Computed values

compound, space group, case, method, remark, result, expt.
CsSi, "Cmcm, No. 63", -, PBEsol, -, D_calc 3.679 g cm⁻³; ⟨dNN⟩ 3.005 Å; cell parameter a 5.565 Å; lattice parameter b 13.35 Å; unit cell dimension c 3.912 Å; Si-site bond length averaged over the 2 nearest neighbours 2.335 Å, -
CrFe2Al, Fm-3m, -, PBEsol, -, average DOS within approximately ±0.2 eV of the Fermi level 1.166 states/eV per atom; average vF 1.170 10⁵ m/s; spin polarization P close to the Fermi level 79.12 %; largest single-site spin moment (m_max) 0.970 Bohr magnetons, -
CrCoCl3Br3, R3, -, rev-vdW-DF2, -, D_calc 4.133 g cm⁻³; ⟨dNN⟩ 2.327 Å; cell parameter a 6.037 Å; unit cell dimension c 17.45 Å; Co-site bond length averaged over the 6 nearest neighbours 2.332 Å, -
Al4PdZn, "I422, No. 97", biaxially strained by +1.2% in the (100) plane, PET-OMat-S (machine-learned potential), -, strain energy 1.704 meV per atom; ⟨σ∥⟩ (tension positive) 1.340 GPa, -
Al4Co15, "P4/mmm, No. 123", biaxially strained by -1% in the (001) plane, MEAM (force field), -, volume 12 Å³/atom, -
A15 AuTi3, -, -, vdW-DF-C09, -, average DOS within approximately ±0.2 eV of the Fermi level 0.957 states/eV per atom, -
ZrW2N3, Immm, -, r²SCAN, -, average DOS within approximately ±0.2 eV of the Fermi level 0.444 states/eV per atom, -
O2PbSn, -, "free-standing 2D crystal, uniaxial strain of +2% in the sheet plane, transverse to the shortest primitive vector, no Poisson relaxation", LDA, "doubtful: the k-points may have missed a band edge, or a crossing of bands", electron effective mass m* 0.52 m₀, -
Al3PSb2, "I-4m2, No. 119", -, SevenNet-0 (machine-learned potential), -, heat of formation -0.3 eV per atom, -
CuLi2O2, "C2/c, No. 15", "-1.5% strain along the [100] axis, no transverse cell relaxation", SCAN, -, average DOS within approximately ±0.2 eV of the Fermi level 0.431 states/eV per atom, -
AlLa2O6Sc, "R3, No. 146", -, PBE, -, D_calc 5.424 g cm⁻³; ⟨dNN⟩ 2.071 Å; cell parameter a 5.823 Å; unit cell dimension c 13.94 Å; La-site bond length averaged over the 6 nearest neighbours 2.446 Å, -
Li, Fm-3m, -, revPBE, -, average DOS within approximately ±0.2 eV of the Fermi level 0.499 states/eV per atom; average vF 8.037 10⁵ m/s; unscreened plasma energy averaged over polarisation directions 6.590 eV; ⟨ρλ⟩ (orientational average) 9.611 10⁻¹⁶ Ω m², Li (Im-3m): plasma energy = 6.4 eV (Drude fit to optical data)
MnP2V, "Pmn2_1, No. 31", -, PBEsol, -, average DOS within approximately ±0.2 eV of the Fermi level 0.741 states/eV per atom, -
cubic BaO3Ti, "Pm-3m, No. 221", -, GW (G0W0@PBE), -, calculated band gap 3.1 eV, "band gap = 3.41 eV (thermal gap from high-temperature equilibrium conductivity (above 600 C), conductivity minimum vs PO2)"
Cd2Mg2S3Se, "Cmmm, No. 65", "under biaxial strain of +2% in the (010) plane, other dimensions fixed", PET-OMAD-S (machine-learned potential), -, lowest q = 0 optical phonon frequency ν_opt (minus sign if imaginary) 47.83 1/cm, -
fcc Ni, -, -, optB86b-vdW, -, volume 11 Å³/atom, volume = 10.94 Å³/atom (diffraction)
PtTaTe4, "P2/m, No. 10", pressurized to 6 GPa, PBE+D3(BJ), -, cell parameter a 5.556 Å; lattice parameter b 3.732 Å; unit cell dimension c 6.850 Å; D_calc 10.37 g cm⁻³; ⟨dNN⟩ 2.694 Å; Te-site bond length averaged over the 3 nearest neighbours 2.713 Å, -
D023 MnPd3, -, -, PBEsol, -, net magnetization 1.2 μB/atom, -
wurtzite BN, -, under uniaxial strain of +1% in the [0001] direction, HSE06@PBE, -, calculated min. direct gap 9.940 eV, "BN (hexagonal (h-BN), P63/mmc): smallest direct gap = 6.45 eV (film, doped, 300 K, photocurrent excitation spectroscopy)"
GeO6SiSn, "P2, No. 3", -, HSE06, -, calculated min. direct gap 4.759 eV, -
YGaN2, P-4m2, -, PBE, -, electron effective mass m* 0.23 m₀, -
SSeZn2, "P-4m2, No. 115", biaxially strained by +1% in the (001) plane, PBE, -, lowest q = 0 optical phonon frequency ν_opt (minus sign if imaginary) 70.46 1/cm, -
CdZnSc4O8, F-43m, -, MACE-MPA-0+D3(BJ) (machine-learned potential), -, lowest q = 0 optical phonon frequency ν_opt (minus sign if imaginary) 113.0 1/cm, -
InAl2GaO6, R3, +1% biaxial strain in the (0001) plane, PBE, -, static relative permittivity 14, -